When ordered Co3As0.5P0.5 in C2 (under biaxial strain of -1.5% in the (010) plane) is calculated with GGA-PBEsol, the lattice constant a is 12.26 Å, the lattice constant b is 4.459 Å, the lattice constant c is 8.642 Å, the density is 8.888 g/cm³, the mean distance to the nearest neighbour is 2.225 Å and the shortest distance from As to its first shell of neighbours is 2.248 Å. We ran GGA-PBEsol on MnFeGa4O8 in F-43m (9 GPa) (remark: doubtful) and found that its volume is 9.8 Å³/atom. When ordered Hf0.8Zr0.2N in R-3m (6 GPa) is calculated with GGA-PBEsol, the lattice constant a is 3.163 Å, the lattice constant c is 38.76 Å, the density is 12.99 g/cm³, the mean distance to the nearest neighbour is 2.226 Å, the shortest distance from Zr to its first shell of neighbours is 2.273 Å and the longest distance from Zr to its first shell of neighbours is 2.273 Å. We ran DFT-LDA on SiSe2 in Ibam (remark: doubtful: it relaxed to a cell whose proportions differ from the given one's by over 8%) and found that its theoretical smallest direct gap is 1.436 eV. We ran SCAN on Ga4Al4N7P in Cm and found that its theoretical smallest direct gap is 0.151 eV. We ran GFN1-xTB (tight binding) on Ag5Cl3Br2 in Immm and found that its volume is 23.1 Å³/atom. When RhCo2 in P-3m1 is calculated with GGA-PBE, the volume is 12.3 Å³/atom. When Sn2HfGeSi2N8 in Pm (+0.8% biaxial strain in the (001) plane) is calculated with PET-OMAD-S (machine-learned potential), the energy relative to the unstrained cell is 1.272 meV/atom and the mean in-plane stress, positive in tension is 1.838 GPa. We ran GGA-PBE on Cs2AgBiBr6 in Fm-3m and found that its mean electron effective mass is 0.28 m_e. Experimentally, ZnSnF6 (R-3) has a volume of 13.55 Å³/atom (diffraction). We ran SevenNet-0+D3(BJ) (machine-learned potential) on ZnSnF6 in Pm and found that its volume is 13.1 Å³/atom. We ran DFT-LDA on Ca2TiSnO6 in P4/mmm and found that its elastic constant C33 is 360.9 GPa and its elastic constant C44 is 81.83 GPa. When WMo2Si6 in C222 (+2% uniaxial strain along [100]) is calculated with GGA-PBEsol, the volume is 13.4 Å³/atom. When ZnGeN2 in P-6m2 is calculated with PBEsol+D3(BJ) (remark: doubtful: it includes the strain energy of another functional's geometry), the formation energy is 0.63 eV/atom. Measurements on unstrained TiSi2 (Fddd) find a volume of 14.14 Å³/atom (diffraction). When C54 TiSi2 in Fddd (uniaxial [001] strain of +1%) is calculated with PET-OMAD-S (machine-learned potential), the volume is 13.9 Å³/atom. We ran LDA (VWN) on a 2D sheet of Bi2SeTe2 and found that its theoretical smallest direct gap is 1.224 eV. When Nb2O3Se in P3m1 (under biaxial strain of -3% in the (0001) plane) is calculated with PBE+D3(BJ), the strain normal to the (0001) plane is 1.428 %. We ran GGA-PBEsol on GeSc2Te4 in I-4m2 and found that its volume is 27.9 Å³/atom. Experiment gives unstrained BaZrO3 (cubic perovskite, Pm-3m) a band gap of 5.3 eV. When BaZrO3 in P4mm (lattice parameters set to BaTiO3 values) is calculated with GW (G0W0@PBE), the theoretical band gap is 4.88 eV. When KLaTi2O6 in Amm2 ([001] axis strained by +2%, remaining dimensions unchanged) is calculated with MACE-MPA-0+D3(BJ) (machine-learned potential) (remark: doubtful), the energy relative to the unstrained cell is 3.740 meV/atom and the uniaxial stress, positive in tension is 4.555 GPa. When PtCd2Zn in P4/mmm (uniaxial [001] strain of +1%) is calculated with GGA-PBE, the density of states within about 0.2 eV of the Fermi level is 0.341 states/eV per atom and the mean Fermi velocity is 9.746 10⁵ m/s. Measurements on unstrained MgH2MoO5 (P-1) find a volume of 11.79 Å³/atom (diffraction). We ran GGA-PBE on MgH2MoO5 in P-1 (uniaxial [001] strain of +1%) and found that its volume is 12.3 Å³/atom. When LiNaO in P4/nmm (under biaxial strain of -1.6% in the (001) plane) is calculated with GGA-PBEsol, the theoretical band gap is 3.46 eV. We ran HSE06@PBE on ordered Sr0.5Ca0.5ZrO3 in Cmmm and found that its theoretical smallest direct gap is 5.270 eV. We ran GGA-PBEsol on Au3Cu5Sb8 in P-3m1 and found that its volume is 20.4 Å³/atom. When TaNbO5 in P2/m is calculated with GGA-PBE (remark: doubtful), the hole mass (harmonic mean over directions) is 5.491 m_e. In experiments on Si (Fd-3m), the Young's modulus is 170 GPa, the longitudinal speed of sound is 8.43 km/s (approximate, anisotropic) and the transverse speed of sound is 5.41 km/s. In experiments on Si (cubic, Fd-3m), the Poisson's ratio is 0.28. In experiments on Si (diamond, Fd-3m), the shear modulus is 67 GPa (298 K, in the (111) plane) and the Knoop hardness is 1150 kgf/mm², or 11.28 GPa (300 K). We ran WC on R8 Si in R-3 (remark: doubtful) and found that its shear modulus (Hill average) is 62.27 GPa, its Young's modulus (Hill average) is 150.7 GPa, its Poisson's ratio (Hill average) is 0.210, its Vickers hardness (empirical estimate) is 9.403 GPa, its longitudinal speed of sound in a polycrystal is 8.059 km/s and its transverse speed of sound in a polycrystal is 4.882 km/s. We ran GGA-PBE on cubic BaMoO3 (6 GPa) and found that its density of states within about 0.2 eV of the Fermi level is 0.383 states/eV per atom. When ordered In0.25Ga0.75N in P-4m2 (under biaxial strain of -1.2% in the (001) plane) is calculated with SevenNet-l3i5 (machine-learned potential), the volume is 12.6 Å³/atom. We ran PET-MAD-S 1.6 (machine-learned potential) on LaScAlN3 in P3m1 and found that its bulk modulus is 166 GPa. When PNbO4 in Cmcm is calculated with GGA-PBE, the bulk modulus is 126 GPa. We ran PET-OMat-S (machine-learned potential) on ordered CuIn0.5Al0.5O2 in P-6m2 (uniaxial [0001] strain of +1%) and found that its volume is 12.2 Å³/atom. We ran r²SCAN+D3(BJ) on NaBr in Fm-3m (lattice parameters set to AgBr values) and found that its mean electron effective mass is 0.32 m_e.